DFT results

Task: estimate the PBEsol+SOC result for Pt₆CaB₂ [P6/mmm].
Answer: volume 16.0 Å³/atom

Q: What does GFN1-xTB (tight binding) give for GaCu₈ [I4/mmm]?
A: The volume is 14.5 Å³/atom.

Task: estimate the HISS result for SnNbHf₂ [Cmcm].
Answer: volume 20.4 Å³/atom

Q: What does OFR2 give for L10 CoPt [P4/mmm] (+3% biaxial strain in the (001) plane)?
A: The volume is 13.4 Å³/atom.
In the lab, unstrained CoPt (P4/mmm) shows a volume of 13.34 Å³/atom (diffraction).

Q: What does SevenNet-l3i5+D3(BJ) (machine-learned potential) give for YGaIn₄N₆ [P3]?
A: The volume is 15.3 Å³/atom.

Task: estimate the HISS result for MnGe₄Se₅ [I4] (remark: not the ground state).
Answer: volume 23.0 Å³/atom

Task: estimate the DFT-r2SCAN result for Na₅H₄F [R-3m] (-1% equibiaxial strain in (0001)).
Answer: volume 13.0 Å³/atom

Q: What does rVV10 give for CSe₂ [Pa-3] (external pressure of 2 GPa)?
A: The volume is 25.2 Å³/atom.

Q: What does MACE-MPA-0 (machine-learned potential) give for Zn₂Ag₂Sr₃Sb₄ [P-3m1]?
A: The volume is 28.4 Å³/atom.

Q: What does SevenNet-0 (machine-learned potential) give for CrCuTe₂ [R-3m]?
A: The volume is 27.1 Å³/atom.

Q: What does r2SCAN+D3(BJ)+SOC give for KZnP [P-6m2]?
A: The volume is 23.7 Å³/atom.
As measured, KZnP (P63/mmc) has a volume of 24.48 Å³/atom (diffraction).

Task: estimate the PET-OMat-S (machine-learned potential) result for MnLiAs [P4/nmm] (+1% equibiaxial strain in (100)).
Answer: volume 15.8 Å³/atom
As measured, unstrained MnLiAs (P4/nmm) has a volume of 18.72 Å³/atom (diffraction).